Computed values

Calculations on AlBNP (P3m1, No. 156) (-1% axial strain in the [11-20] direction) with PET-OMat-S (machine-learned potential) yield a total energy per atom referenced to zero strain of 1.247 meV per atom and a uniaxial normal stress (compression negative) of -3.349 GPa.
Calculations on Mg8SnSi3 (Pm-3m) with PET-OMAD-S (machine-learned potential) yield a polycrystalline shear modulus in the Voigt-Reuss-Hill approximation of 35.56 GPa, a Hill Young's modulus E_H of 86.33 GPa, a largest normal-mode wavenumber at the simulation cell's Brillouin-zone center of 317.0 cm-1, a Mg2Si–Mg2Sn mixing energy (Fm-3m endmembers as reference) of 13.70 meV per atom, a ν_H of 0.214 and a polycrystalline longitudinal elastic wave velocity v_l of 6.269 km s⁻¹.
With DFT-PBE, we obtain for ordered W0.75Mo0.25 (P42/mmc, No. 131) an E_f of 0.09 eV atom⁻¹.
With DFT-PBEsol, we obtain for B3 aluminum monophosphide (+2% [111] uniaxial strain, lateral dimensions fixed) a calculated band gap E_g of 1.42 eV. When unstrained AlP (F-43m) is measured, the band gap is 2.45 eV (300 K, indirect).
Calculations on pyrite-type platinum diarsenide with PET-OMAD-S (machine-learned potential) yield a cell volume per atom of 17.9 Å^3/atom. In the lab, PtAs2 (Pa-3) shows a volume of 17.71 Å³/atom (diffraction).
Calculations on Al3Cu (Pm-3m, No. 221) with DFT-r2SCAN yield a density of electronic states g(E) within roughly 0.2 eV on either side of the Fermi level of 0.339 states/eV per atom and a mean magnitude of the group velocity on the Fermi surface of 13.17 10⁵ m/s.
With DFT-PBEsol, we obtain for lithium zinc arsenide (LiZnAs) (F-43m, No. 216) (at the lattice parameters of LiZnP) an average nearest-neighbor distance of 2.457 angstrom and an As-site bond length averaged over the 8 nearest neighbours of 2.457 angstrom.
Calculations on magnesite (magnesium carbonate) (R-3c, No. 167) (+1% biaxial strain parallel to (0001)) with HSE06@PBE yield a calculated minimum direct band gap of 7.674 eV.
Calculations on NbRhCo2 (P4/mmm) with DFT-PBEsol yield an E_f of -0.30 eV atom⁻¹.
With DFT-PBEsol, we obtain for TiSi2 (I4/mmm) a density of electronic states g(E) within roughly 0.2 eV on either side of the Fermi level of 0.767 states/eV per atom, a mean magnitude of the group velocity on the Fermi surface of 4.337 10⁵ m/s and a relative total energy (Fddd phase taken as zero) of 197.4 meV per atom.
With DFT-PBEsol, we obtain for cubic barium difluoride (Fm-3m, No. 225) (external pressure of 8 GPa) a length of lattice vector a of 5.929 angstrom, a density of 5.588 g/cm^3, an average nearest-neighbor distance of 2.567 angstrom, a minimum distance from Ba to its nearest neighbors of 2.567 angstrom, a maximum distance from Ba to its first-shell neighbors of 2.567 angstrom and a volumetric change of -9.568 %. As measured, BaF2 (Fm-3m) at ambient pressure has a density of 4.83 g/cm³ (293 K). As measured, BaF2 (fluorite, Fm-3m) at ambient pressure has a = 6.196 Å (298 K).
Calculations on hafnium metal (Hf) (Fm-3m, No. 225) with DFT-PBE yield a density of electronic states g(E) within roughly 0.4 eV on either side of the Fermi level of 1.467 states/eV per atom.